DFT results

r2SCAN run on Ir2ZnAl in P4/mmm finished: average volume per atom = 13 Å³/atom
r2SCAN run on tetragonal LaNiRhSn2 in P4/nmm, no. 129 finished: average volume per atom = 21 Å³/atom
PBEsol run on tetragonal As2Ga4NP in I-42m, no. 121 finished: average volume per atom = 19 Å³/atom
PBEsol run on cubic CrIrSiV in F-43m, no. 216 finished: average volume per atom = 12 Å³/atom
rev-vdW-DF2 run on rhombohedral indium monoselenide in R-3m, no. 166 finished: average volume per atom = 30 Å³/atom
PBEsol run on hexagonal CoNbSi in P-62m, no. 189 finished: average volume per atom = 13 Å³/atom
PET-OMat-S (machine-learned potential) run on orthorhombic AgCu3Te4Ti in I222, no. 23 finished: average volume per atom = 25 Å³/atom
PET-OMat-S (machine-learned potential) run on Cr in Im-3m finished: average volume per atom = 12 Å³/atom [experimental value: volume = 11.99 Å³/atom (diffraction)]
PBEsol run on tetragonal Ge2Ti3 in P4/mbm, no. 127 finished: average volume per atom = 16 Å³/atom
HSE06+D3 run on rhombohedral I6Li2Te in R-3, no. 148 finished: average volume per atom = 36 Å³/atom
MACE-MPA-0 (machine-learned potential) run on trigonal LiNaO2Zn in P3m1, no. 156 finished: average volume per atom = 11 Å³/atom
PBEsol run on Mg3La3AuIn2 in P-62m finished: average volume per atom = 27 Å³/atom